{"formula": "AuCa3", "sg": "Pm-3m, No. 221", "xc": "r²SCAN", "density ρ [g/cm³]": 4.44, "E_hull (compound itself excluded from the hull) [meV/atom]": 251, "cohesive energy [eV/atom]": 2.67, "density of states at the Fermi level [per eV per atom]": 0.57}
{"formula": "LaRh6Si4(10-11) slab", "sg": "P-6m2, No. 187", "xc": "r²SCAN", "surface energy γ [J/m^2]": 1.96}
{"formula": "CsO6SbTe", "sg": "Imma, No. 74", "xc": "a fit to the RPA's screening (on r2SCAN's bands)", "screening wavenumber [Å⁻¹]": 1.37}
{"formula": "Fe4Mn5O12", "sg": "P-1, No. 2", "xc": "r2SCAN+U", "cell volume per atom [Å3/atom]": 11.2}
{"formula": "AgGaMg2Te4", "sg": "I-42m, No. 121", "xc": "r2SCAN+rVV10, harmonic", "r2SCAN frequency of the softest cell-doubling mode (imaginary shown as negative) [1/cm]": 30, "ω_max(Γ) (r2SCAN, no LO-TO splitting) [1/cm]": 264, "frequency of the lowest-lying optic mode at the Brillouin-zone centre (r²SCAN, imaginary taken as negative) [1/cm]": 38, "mean phonon wavenumber at the r²SCAN level [1/cm]": 139, "zero-point energy (r2SCAN) [meV/atom]": 25.8, "ratio of upper to lower edge energy of the lowest-energy phonon gap with the r2SCAN meta-GGA (taken as 1 if gapless)": 1.42}
{"formula": "chalcopyrite AgAlSe2", "sg": "I-42d", "xc": "r2SCANh", "calculated minimum direct energy gap [eV]": 2.41, "calculated band gap with SOC [eV]": 2.38, "density ρ [g/cm³]": 4.95, "E_hull (compound itself excluded from the hull) [meV/atom]": -66, "experiment": "band gap = 2.55 eV (chalcopyrite), band gap = 2.55 eV, density = 5.07 g/cm³ (chalcopyrite, X-ray)"}
{"formula": "SSc3Se3", "sg": "Pm-3m, No. 221", "xc": "Meep, on r2SCAN+rVV10", "wire-grid extinction ratio (ER) at λ = 193 nm [dB]": 19.4, "wire grid polarizer transmission (193 nm) [%]": 27}
{"formula": "K2NiF4-type O4RuSr2", "xc": "r²SCAN", "formation energy from the elements [eV/atom]": -2.36}